Calculated properties

1. InGa4As5 (R3m), (11-20) surface, 6.1 Å film: r²SCAN calculated band gap 0.49 eV; vs experiment: Ga0.8In0.2As (alloy, F-43m): band gap = 1.13 eV (film, 300 K, direct; epitaxial single crystal on (100) GaAs, n = 1e17-1e18 cm-3, electroreflectance)
2. ZrSiS (P4/nmm): HSE06 calculated band gap 0.00 eV; vs experiment: band gap = 0 eV (tetragonal layered, metallic, no gap)
3. RbAlGeO4 (P63): PBE+D3 calculated band gap 3.77 eV
4. zinc-blende AlP (F-43m): HSE06 calculated band gap 2.34 eV; vs experiment: band gap = 2.45 eV (zincblende, 298 K, indirect)